Simulation summary

At the PBEsol0 level, ZnCdAl2As2O2 [P21] shows a computed band gap Eg of 1.91 eV. According to PBEsol+DMFT, KLiPdCl6 [P312] (-2.4% biaxial strain in the (11-20) plane) has a computed band gap Eg of 2.08 eV. According to DFT (LDA), O₄SbSc [P2₁/c] has a computed band gap Eg of 2.53 eV. As measured, unstrained BeSe (F-43m) has a band gap of 4.2 eV. According to HSE06+D3, beryllium selenide [P4/nmm] (+1% strain along the [100] axis, no transverse cell relaxation) has a computed band gap Eg of 3.56 eV. According to DFT-HSE06, CdCuMgSe₄Zn [I4̄] (pressure: 2 GPa) has a computed band gap Eg of 0.00 eV. Measurements on unstrained Cs2AgBiBr6 (cubic double perovskite, Fm-3m) find a band gap of 2.05 eV (powder, UV-Vis absorption). According to DFT-HSE06, cesium silver bismuth bromide double perovskite ((001) biaxial strain, ε = +1.5%) has a computed band gap Eg of 2.16 eV. At the DFT-HSE06 level, MgO₄Sn₃ [Cmcm] (with the lattice vectors of MgZn₃O₄) shows a computed band gap Eg of 0.00 eV. At the HISS level, BaScSn [P4/nmm] shows a computed band gap Eg of 0.00 eV. According to rSCAN, InMgPtZn [F4̄3m] has a computed band gap Eg of 0.00 eV. At the HSEsol level, Cd₃HgS₂Te₂ [P3m1] (+2% strain along the [0001] axis, no transverse cell relaxation) shows a computed band gap Eg of 0.36 eV. According to GLLB-SC, F₂H₅N [Imm2] has a computed band gap Eg of 12.64 eV. According to vdW-DF-C09, Ga₂OsTi [F4̄3m] (with the lattice vectors of TiOsAl₂) has a computed band gap Eg of 0.00 eV. At the DFT (LDA) level, InN₆ScZr₄ [C2/m] shows a computed band gap Eg of 0.00 eV. According to BEEF-vdW, double perovskite Ba2CdWO6 [Fm-3m] has a computed band gap Eg of 3.20 eV. As measured, MnO (manganosite, Fm-3m) has a band gap of 3.6 eV. At the DFT-r2SCAN level, zinc-blende manganese(II) oxide shows a computed band gap Eg of 0.00 eV. According to DFT-HSE06, CaK₂Rb₂Sb₄Sr₃ [Fmm2] has a computed band gap Eg of 1.82 eV. When Ca3GeO (Imma) is measured, the optical gap is 0.8 eV (from a Tauc plot for a direct gap, at room temperature, by diffuse reflectance, on a pressed powder). At the B3PW91 level, cubic antiperovskite Ca₃GeO [Pm3̄m] shows a computed band gap Eg of 0.94 eV. According to PBEsol+DMFT, Cu₂In₃TiZr₂ [Amm2] has a computed band gap Eg of 0.00 eV. At the HSE06+D3(BJ) level, WVS3Se [P3m1] (+1.5% biaxial strain in the (0001) plane, other dimensions held) shows a computed band gap Eg of 0.00 eV. At the rSCAN level, CuZn₆ [Fm3̄m] shows a computed band gap Eg of 0.00 eV. At the DFT-PBEsol level, Br₆Cs₂HgSn [R3̄] (remark: doubtful: the gap is so narrow that the bands may be crossed or inverted) shows a computed band gap Eg of 0.09 eV. At the DFT-PBEsol level, BKMgN₂ [I4̄m2] shows a computed band gap Eg of 1.20 eV. According to DFT-HSE06, dicobalt carbide [Pnnm] ((001) biaxial strain, ε = -1.5%) has a computed band gap Eg of 0.00 eV. According to DFT (LDA), GaN₂Sc [P4/nmm] (with the lattice vectors of ScAlN₂) (remark: doubtful: the gap is so narrow that the bands may be crossed or inverted) has a computed band gap Eg of 0.14 eV.